Simulation summary

intermetallic Zr2CoGa (P21/m); PET-OMat-S (machine-learned potential) (remark: doubtful: it relaxed to a cell whose proportions differ from the given one's by over 8%); frequency of the lowest Γ-point optical mode (negative values denote imaginary frequencies) 85.59 1/cm
Nb10Si7 (niobium silicide) (P-31m), neutral missing silicon atom (6-fold site), 34-atom cell, Nb-rich; PET-OMat-S (machine-learned potential); energy of formation -0.42 eV
NbSi7N8O4 (P1), middle pair; BEEF-vdW; net magnetic moment of the simulation cell (spin only) 2 μ_B; maximum atom-resolved spin moment 0.735 μ_B
Pb3SnS4 (lead tin sulfide) (Pmn21); PBEsol; calculated energy separation between the highest filled and lowest empty states 0.050 eV
half-Heusler ZrIrAs (F-43m), neutral As-on-Zr antisite, 48-atom cell; HSE06; calculated width of the largest electronic gap close to EF 0.630 eV; calculated energy separation between the highest filled and lowest empty states 0.000 eV
intermetallic Fe6Co4PdNi (P4mm), manganese on the cobalt site (next to 5 Co and 8 Fe), 12.5% Mn; PBEsol; a-axis length 2.746 angstrom; c-axis length 18.08 angstrom; ⟨d⟩ from the doped site to its 13 NNs 2.551 angstrom; ΔV/V (per-atom volumes) -0.040 %
InAsS4 (I-4), ruthenium on the arsenic site, 1 in 5; HSE06; calculated width of the largest electronic gap close to EF 1.519 eV; calculated energy separation between the highest filled and lowest empty states 1.519 eV; net magnetic moment of the simulation cell (spin only) 1 μ_B; maximum atom-resolved spin moment 0.526 μ_B
LaAuZn2Si (lanthanum gold zinc silicide) (C2), germanium on the silicon site, 1 in 5; PBEsol; electronic DOS in a window of about ±0.4 eV centered on the Fermi energy 0.369 states/eV per atom
Lu3NiGa2Ge3 (P-62m); PET-OMat-S (machine-learned potential); volume 18.7 Å^3/atom
Ca2PbBr6 (calcium lead bromide), neutral missing bromine atom (next to 1 Ca and 2 Pb) in a sheet, 27-atom cell; HSE06 (remark: doubtful); VBM depth below vacuum 5.24 eV
TaVB3 (tantalum vanadium boride) (Cmcm), (001)-oriented surface, 9.1 Å film; TM (remark: doubtful: it includes the strain energy of another functional's geometry); γ_surf 3.66 J m-2
Cu2CdSnSeTe3 (Cm), phosphorus on the tellurium site (site 2 of 2), 16.7% P; HSE06; calculated width of the largest electronic gap close to EF 0.522 eV; calculated energy separation between the highest filled and lowest empty states 0.000 eV
Al3AsSb2 (Pm), silicon on the aluminum site (site 4 of 6), 1 in 12; PET-MAD-S 1.6 (machine-learned potential); ΔE_sub 1.34 eV
tetragonal lanthanum vanadate; PBEsol; elastic constant C44 34.23 GPa; Poisson's ratio (Hill) 0.363; aggregate compressional wave velocity VP 5.864 km/s; isotropic aggregate VS 2.720 km/s; ΘD (elastic) 370.1 K
intermetallic NbV2 (P63/mmc), molybdenum on the vanadium site (6-fold site), 4.17% Mo; r2SCAN; a-axis length 5.113 angstrom; c-axis length 8.034 angstrom; ⟨d⟩ from the doped site to its 6 NNs 2.525 angstrom; ΔV/V (per-atom volumes) 0.559 %
BaZrO3 (I4/mcm), Ti substituting for Ba, 1 in 6; r2SCAN; calculated width of the largest electronic gap close to EF 2.744 eV; calculated energy separation between the highest filled and lowest empty states 0.617 eV [observed: undoped BaZrO3 (perovskite, Pm-3m): band gap 5.0 eV (powder, optical spectroscopy)]